Computed values

At the DFT (PBEsol) level, the solute Sn on the (110) surface of W [Im-3m] (unreconstructed, with the step along [1-11], on the vicinal (5 4 -1) surface with terraces 11.6 Å wide, one Sn per 8.2 Å of step, with Sn as an adatom on the terrace) shows a vertical distance above the unrelaxed terrace plane of 2.13 Å and a shortest Sn-W interatomic distance of 2.74 Å.
At the r²SCAN with HSE06 band edges level, Cu on Zn's site in MgZn3Se4 [P-43m] (an ordered alloy) (remark: this method missed its lab check) shows a maximum stable charge state of 1 e and a lowest charge state that is stable of -1 e.
According to r²SCAN+rVV10, the reaction La-O + HBr → La-Br + H-O of one molecule with one La-O bond in amorphous-phase La₂O₃ (local geometry of one site picked for a low-energy final state: 2.36 Å bond from the attacked La (6 O ligands) to the leaving O (bound to 3 La, angles to the bond 105° and 114°)) (remark: this method missed its lab check on reaction energies; a learned potential made the glass; other bonds change too; the search is unsure in glasses with a metal; the molecule falls apart with no barrier; the attacked bond doesn't fully break) has an energy change on reaction, starting from the free gas and the gas-free glass (negative when favoured) of -2.87 eV.
According to HSE06 hybrid DFT, V_O with 2 added H near the a-La₂O₃/a-SiO₂ interface (1.8 angstroms inside the La₂O₃ (amorphous) from interface 1) (remark: one site in one model; not checked against measurements) has an Eb (positive = bound) vs. 2 isolated interstitial H atoms 5.5 Å into a-La₂O₃, EF at the CBM of a-La₂O₃ of -0.57 eV.
At the r²SCAN+rVV10 level, the band of the twist of NH2 bonded to Hf and Si (mixed with the rock of NH2 bonded to Hf and Si; the lower in wavenumber of 2 such; 2 modes per cell) at the reacting site after the step N-HfCl3* + N2H4 → N-HfCl2(NHNH2)* + HCl (earlier: HfCl4 binds at N-H and loses Cl as HCl) on β-Si3N4(0001) with 6.0 NH2 and 6.0 NH per nm² (1.5 nm² cell) (remark: not checked against measurements; the product may have lower forms) shows an out-of-plane IR intensity per cell of 0.9 km/mol.
At the PBEsol ΔSCF on HSE06 geometries level, a Ga atom (bonded to 4 O at 1.82 to 1.95 Å; 3.2 Å from the defect's centre; 3.3 Å into the amorphous InGaZnO4 from the interface) at an O vacancy with 2 N in place of 2 O beside it (charge +2; 1.1 Å into the amorphous InGaZnO4 from the interface) in a stack of a-SiO₂-coated a-InGaZnO₄ (remark: atoms' shifts narrowly missed their lab check; one small model of the interface; includes a wider rearrangement of the stack; an unsure alignment) shows a Ga 2p XPS peak shift toward higher binding energy from the average position inside the amorphous InGaZnO₄ before the defect is introduced of 0.54 eV, an initial-state (IS) core-level shift ΔEIS of Ga 2p, with the mean binding energy inside the defect-free amorphous InGaZnO₄ taken as zero of 0.58 eV and a core-hole screening part of the gallium 2p XPS peak shift from the mean position inside the defect-free amorphous InGaZnO₄ layer of -0.04 eV.
According to LAK ΔSCF on r²SCAN geometries, a Zn atom (neighbours O at 1.94, 1.95 and 1.95 Å; H at 1.65 Å; nearest metal Zn at 2.85 Å; 1.65 Å from the defect) at an O vacancy holding two H (charge 0; as two H on metals; the missing O was bonded to 2 In and 2 Zn; nearest metals Zn at 2.1 Å, Zn at 2.1 Å, In at 2.2 Å, In at 2.8 Å and Zn at 3.2 Å) in amorphous InZnO_x (In/Zn = 1/5) (remark: not checked against measurements; a learned potential made the glass) has a Zn 2p XPS binding energy shift vs. the mean over Zn atoms in the defect-free film of -0.12 eV.
At the LAK on r²SCAN geometries level, a Ga atom (bonded to 4 O; 3.94 Å from the defect) at an O vacancy holding one H (charge +1; as H on metal; the missing O was bonded to 3 Ga; nearest metals Ga at 1.6 Å, Ga at 2.0 Å, Ga at 3.0 Å, Ga at 3.1 Å and Zn at 3.3 Å) in amorphous Ga-Zn oxide (Ga:Zn = 5:1) (remark: such values missed their lab check; a learned potential made the glass; includes a lasting rearrangement of the glass) shows a ⁷¹Ga NMR quadrupolar coupling parameter C_Q of -10.7 MHz.
According to r²SCAN+rVV10, the reaction SiH4(g) → SiH3* + H* (dissociative adsorption) at the two atoms of one dimer (bare As and bare As) on clean AlAs(001) with the β form of the centred (4×4) reconstruction (middle dimer of its block, 1.28 nm² cell) (remark: its k-points omit Γ, so the gap may be too wide) has a highest occupied level of the slab relative to the vacuum level before the reaction of -5.33 eV and a lowest unoccupied orbital energy of the unreacted slab on the vacuum scale of -4.15 eV.
According to BEEF-vdW on rev-vdW-DF2 geometries, an ordered monolayer of the alkyne C8H6 (R-C≡CH → RCC* + ½ H2, R = phenyl) on bare Al(111) (4.15 molecules per nm², 2 per cell) (remark: this kind of calculation missed its lab check; such changes were mostly too negative; a thicker slab binds a little more weakly) has a change in work function after coating (Δφ) of -0.78 eV.
At the HSE06 hybrid DFT level, the point defect Te_Se in ordered GeSe₀.₂₅S₀.₇₅ [P1̄, #2] (ordered structure, atoms exchanged with the bulk elements) (remark: not checked against measurements) shows a defect formation energy at mid-gap of 0.62 eV, a favored charge state for the Fermi level at the gap center of 0.00 e and a defect formation energy ΔHD,q (q = 0, EF = EV) of 0.62 eV.
At the transition-state theory on HSE06-D3(BJ)//r²SCAN+rVV10 with a CCSD(T) cluster correction level, the etch step (*Ge)SiH3 + HF(g) + H2O(g) → *GeH + H2O(g) + SiH3F(g) (HF breaking the last Si-Ge back bond, with H2O as the proton's relay) on Ge(111), with one H on each top Ge atom (1.25 nm² cell) (remark: r2SCAN+rVV10 missed its lab check on barriers) shows a log10 of the rate constant in s⁻¹ for passage from the adsorbed state through the TS at 25 °C of -9.9, a log10 of the rate constant in s⁻¹ for passage from the adsorbed state through the TS at 250 °C of -1.5 and a log10 of the rate constant in s⁻¹ for passage from the adsorbed state through the TS at 600 °C of 2.9.
According to RPBE, S transport along the Σ9 (114) symmetric [11̄0]-tilt grain boundary in face-centered cubic Cu (remark: the same calculation in r2SCAN missed its lab check) has a segregation energy relative to the most stable site in bulk Cu (negative = favourable) of -0.41 eV.
At the r²SCAN on HSE06 geometries level, the Sc_Al–Si_Al pair in AlN (charge 0, spin 1/2, about C1 symmetry, nucleus: Al with 4 N at 1.90 to 1.94 Å, 2.94 Å from the atom with the most spin) shows a ²⁷Al quadrupolar coupling constant of -2.59 MHz and a spin-up minus spin-down electron count in the atom's Voronoi cell of 0.154 electrons.
According to HSE06 hybrid DFT, the point defect S_O in ordered Hf₀.₅Zr₀.₅O₂ [Pc, #7] (polar orthorhombic phase, Hf and Zr in alternate (001) planes, charge +1, spin 1/2, on the O site with 2 Hf and 1 Zr at a mean 2.11 Å, about C1 symmetry, nucleus: S with 2 Hf at 2.37 to 2.47 Å, 1 Zr at 2.50 Å and 2 O at 2.60 to 2.65 Å, part of the defect and with the most spin) (remark: this charge is never the stable one) has a ³³S nuclear quadrupole coupling constant of -37.4 MHz, an EFG asymmetry parameter η of 0.11, a spin-up minus spin-down electron count in the atom's Voronoi cell of 0.654 electrons, a s-orbital spin population in the atom's PAW sphere of 0.015 electrons and a Np↑ − Np↓ in the atom's PAW sphere of 0.434 electrons.
At the HISS level, N_O point defect close to the interface of amorphous HfO₂ on amorphous InGaZn₄O₇ (layer: amorphous InGaZn₄O₇, distance from interface 2: 1.9 Å, bonded atoms: 1 Ga + 1 In + 2 Zn) (remark: one site in one model; a metastable level in HSE06; the glass itself may hold the carrier; a nearby site is lower; a lower state of another sort isn't counted; includes a wider rearrangement of the stack; not converged with the cell's size; the same calculation in HSE06 missed its lab check) shows an ε(+5/+4) − E_VBM, a-InGaZn₄O₇ of 2.60 eV.
At the r2SCAN meta-GGA level, V_O with 2 added H near the a-ZrO₂/a-Al₂O₃ interface (0.1 angstroms inside the Al₂O₃ (amorphous) from interface 1) (remark: one site in one model; shallow levels aren't counted; the passivant doesn't stay bonded at the defect; the defect moves or rebonds away from this site; its depth differs with its charge) shows a most stable defect charge state with the Fermi energy at the amorphous ZrO₂ valence-band edge of 4 e and a charge state of lowest formation energy at the conduction band minimum of amorphous ZrO₂ of 0.00 e.
At the rev-vdW-DF2//r²SCAN+rVV10 level, the reaction GaCl3(g) + H* → GaCl2* + HCl(g) (exchange with a surface group; the two bonds swap partners) at a surface Sn atom next to Ge on H-covered Ge(001)-2×1 (2.56 nm² cell) (remark: not checked against measurements) shows an adsorption energy before reaction (negative if bound) of -0.81 eV, an energy of reaction between isolated reactants and isolated products of -0.19 eV, a product-complex energy relative to the separated reactants (products adsorbed, not yet desorbed) of -0.45 eV and an E_des (product) of 0.26 eV.
At the HSE06 hybrid DFT level, the Al_Zr–Ta_Zr pair in monoclinic O₂Zr (charge +1, spin 1/2, about C1 symmetry, nucleus: Al with 6 O at 1.85 to 2.07 Å, part of the defect, 2.07 Å from the atom with the most spin) (remark: a lower, rearranged state exists; the isotropic part lacks core polarization) shows an a_iso(²⁷Al) of -16.7 MHz and a ²⁷Al anisotropic hyperfine constant b (A∥ = a + 2b) of 0.89 MHz.
At the PW6B95-D3(BJ)//ωB97X-D3(BJ) level, the product complex of the gas-phase ligand exchange HfI4 + Ga(CH3)3 → Hf(CH3)I3 + Ga(CH3)2I (singlet) (remark: not checked against measurements) shows a ΔH(298 K) relative to separated reactants of -51.8 kJ mol⁻¹.
At the RPBE on rescaled r²SCAN geometries level, the V_Zr–O complex in Si₂Zr [Cmcm, #63] (O uptake from H₂O with H₂ evolution, at a site bordered by 2 Si, counting the cost of creating the vacancy by moving one Zr to its elemental phase) (remark: not checked against measurements) shows a solution energy E_sol excluding zero-point energy of 4.14 eV and a ZPE-corrected solution energy (ZPE from r2SCAN) of 3.94 eV.
At the r²SCAN+rVV10 level, the reaction Al-O + CH3OH → Al-OCH3 + H-O of one molecule with one Al-O bond in amorphous LaAlO3 (at one 1.72 Å bond picked for a low transition state, with the attacked Al bonded to 4 O, and the leaving O to 1 Al and 2 La at angles of 103° and 143° to the bond, with the molecule beside it, before it reacts) (remark: a learned potential made the glass; other bonds change too) shows a separation between the Al under attack and the departing O of 1.74 Å, an interatomic distance from the attacked Al center to the O of the reacting molecule of 3.10 Å, a separation of the migrating hydrogen from the molecule-derived oxygen of 1.01 Å and a distance of the transferred hydrogen atom from the leaving oxygen atom of 1.60 Å.
At the DD-RSH-CAM level, the point defect K_Si in zircon-type O₄SiZr shows a K–O nearest-neighbour bond length for charge +3 of 2.29 Å, an off-center displacement of K (charge state +3) of 1.43 Å, a K–O nearest-neighbour bond length for charge +2 of 2.29 Å, an off-center displacement of K (charge state +2) of 1.39 Å, a K–O nearest-neighbour bond length for charge +1 of 2.27 Å and an off-center displacement of K (charge state +1) of 1.26 Å.
According to HISS + transition-state theory with r²SCAN prefactors, an O vacancy holding two H in amorphous In-Ga oxide (In:Ga = 2:1) (mean over sites) (remark: a learned potential made the glass; not checked against measurements; in r2SCAN it would probably ionise first at most sites) has a log₁₀ Γ (Γ in s⁻¹), minimum-barrier H hop between metal sites, charge 0, T = 100 °C of -0.1.
At the r2SCAN meta-GGA level, the V_C–B complex in CNb [Fm3̄m, #225] (B coordinated by 6 Nb) shows a shortest B-Nb interatomic distance of 2.26 Å and an off-center displacement of B from the vacancy at the nearest ideal C site of 0.00 Å.
At the r²SCAN+rVV10 level, the clean Au(111) surface with adsorbed C6H5NH2 (adsorbed without dissociation, 0.86/nm²) (remark: the real surface's reconstruction is left out) shows a distortion energy of the surface on adsorption of 0.02 eV, an adsorbate deformation energy of 0.01 eV, an adsorbate-slab interaction energy, excluding deformation energies of -1.20 eV and a non-local van der Waals contribution to the adsorption energy of -0.61 eV.
At the HSE06 hybrid DFT level, the point defect Taᵢ in 2H-MoTe₂ [P6₃/mmc, #194] (remark: a lower state may be missing; not converged with the cell's size; spin-orbit coupling matters here, and is left out; less sure for a partly filled d or f shell; this method missed its lab check) shows a (+/0) level relative to the valence band maximum of 0.26 eV, a (+/0) level's depth below the conduction band minimum of 0.95 eV, a (0/-) level relative to the valence band maximum of 0.69 eV and a (0/-) level's depth below the conduction band minimum of 0.51 eV.
At the r²SCAN+rVV10 level, the reaction Si-C + HBr → Si-Br + H-C of one molecule with one Si-C bond in organosilicate glass (SiCOH) with CH2 as a quarter of its bridges (modelled as Si32C16O48H32) (at one 1.87 Å bond picked for a low transition state, with the attacked Si bonded to 2 O and 2 C, and the leaving C to 2 H and 2 Si at angles of 108°, 108° and 120° to the bond, at the transition state) (remark: the glass is a bond-switching model) shows a Bader effective charge of the Si being attacked of 2.97 e, an atoms-in-molecules (AIM) net charge of the leaving carbon of -0.78 e, a QTAIM charge of the molecule's Br atom of -0.73 e and a Bader charge of the transferred hydrogen of -0.05 e.
At the PW6B95-D3(BJ)//ωB97X-D3(BJ) level, the protolysis reaction RhCl₃(g) + CH₃C(O)OH(g) → Rh(CH₃C(O)O)Cl₂(g) + HCl(g) (remark: the same calculation in ωB97M-V missed its lab check on activation energies; a ground state's spin is unsure) shows an activation enthalpy ΔH‡ at 298 K for the singlet pathway from isolated reactants of -29.1 kJ mol⁻¹.
According to PBEsol on HSE06 geometries, the F_O–Ga_Al pair in alpha-Al₂O₃ (q = 0, S = 1/2, approximately C1 symmetry) (remark: this charge is never the stable one) has a spin population summed over all Al atoms of 0.04 electrons, a spin population summed over all F atoms of 0.11 electrons, a spin population summed over all Ga atoms of 0.43 electrons and a spin population summed over all O atoms of 0.42 electrons.
According to G0W0@ωB97X-D3(BJ)//ωB97X-D3(BJ), gaseous Sn(vinyl)3 (name: trivinyltin) (remark: not checked against measurements) has a binding energy of the occupied level numbered 7 from the HOMO, degenerate sets counted once of 14.6 eV, a binding energy of the occupied level numbered 8 from the HOMO, degenerate sets counted once of 15.5 eV, a binding energy of the occupied level numbered 9 from the HOMO, degenerate sets counted once of 16.2 eV, a binding energy of the occupied level numbered 10 from the HOMO, degenerate sets counted once of 18.7 eV, a binding energy of the occupied level numbered 11 from the HOMO, degenerate sets counted once of 19.0 eV and a binding energy of the occupied level numbered 12 from the HOMO, degenerate sets counted once of 23.9 eV.
According to r2SCAN meta-GGA, a (1 0 1)-oriented surface of IrSi [Pnma, #62] (MnP-type lattice, b < a < c, 16.6 Å slab in a relaxed 1×1 cell, cleavage between atomic planes with 0.98 Å separation, both surfaces ending in Si) has a WF of 5.22 eV. As measured, IrSi (Pnma) has a work function of 5.08 eV (photoemission in UHV).